Simulation summary

Formula; Symmetry; System; Functional; Remark; Result; experimental value
monoclinic As1 B2 Bi3 Ga2; C2; -; LDA; -; average volume per atom 23.0 Å^3/atom; -
tetragonal Ag1 La5; P4/mmm; -; PBEsol; without LO-TO splitting; highest-frequency Γ mode without LO–TO splitting 107 cm⁻¹; -
tetragonal Hg1 Ta8; I4/mmm; -; r2SCAN+SOC; -; average volume per atom 18.2 Å^3/atom; -
rhombohedral Rb1 Rh1 Se2; R3m; -; vdW-DF2; -; directional harmonic mean hole mass ⟨1/m_h*⟩⁻¹ 1.466 m₀; -
cubic Rh1 Ru1 Zr2; Fm-3m; -; SCAN; -; "near-Fermi-level density of states (DOS, window half-width ≈ 0.2 eV) 0.752 states/eV per atom; mean carrier speed at the Fermi energy 4.205 10⁵ m/s"; -
CrN; P-62m; -; HSE06; without LO-TO splitting; highest-frequency Γ mode without LO–TO splitting 691 cm⁻¹; CrN (Fm-3m): highest zone-centre phonon 403 cm⁻¹ (film, 300 K, far-infrared ellipsometry)
monoclinic Br6 F3 Lu2 Y1; C2/m; -0.5% [001] uniaxial strain; r2SCAN+D3(BJ); without LO-TO splitting; highest-frequency Γ mode without LO–TO splitting 523 cm⁻¹; -
tetragonal Ag1 Au3 Cu2; P4/mmm; -; PBEsol; -; E_f -0.06 eV per atom; -
tetragonal Ag1 Sc1 Zr2; P4mm; -; r2SCAN; -; "phonon-limited basal-plane resistivity at 300 K 94.15 uOhm cm; phonon-limited resistivity along the c axis at 300 K 104.8 uOhm cm; λ_ep 1.569; mean free path of electrons at 300 K 1.806 nm"; -
Cd2Zn2STe2Se; Pm; -; Stillinger-Weber (force field); -; lowest zone-center optical phonon frequency (negative if imaginary) 68.89 cm⁻¹; -
orthorhombic Cr1 Pt4 V1; Pmmm; -; r2SCAN; doubtful; net magnetic moment μ 0.23 μ_B/atom; -
tetragonal Ag1 Al2 Ti1; P4mm; -; PBEsol+SOC; -; "near-Fermi-level density of states (DOS, window half-width ≈ 0.2 eV) 0.510 states/eV per atom; mean carrier speed at the Fermi energy 3.903 10⁵ m/s"; -
orthorhombic N2 Ru1 Ta1; Pmm2; -; r2SCAN; -; average volume per atom 11.1 Å^3/atom; -
chalcopyrite-type ZnSnP2; -; +1.6% [001] uniaxial strain; HSE06; -; average volume per atom 22.9 Å^3/atom; -
hexagonal Hf5 S6 Ti1; P-62m; -; SCAN; doubtful: it includes the strain energy of another functional's geometry; E_f -1.67 eV per atom; -
rhombohedral S2 Se2 Te1 Zn5; R3m; (10-10)-plane biaxial strain: -1.5%; HSE12+SOC; -; "theoretical E_g^dir 1.304 eV; strain energy per atom 3.858 meV/atom; mean in-plane stress σ_∥ (positive = tensile) -1.824 GPa"; -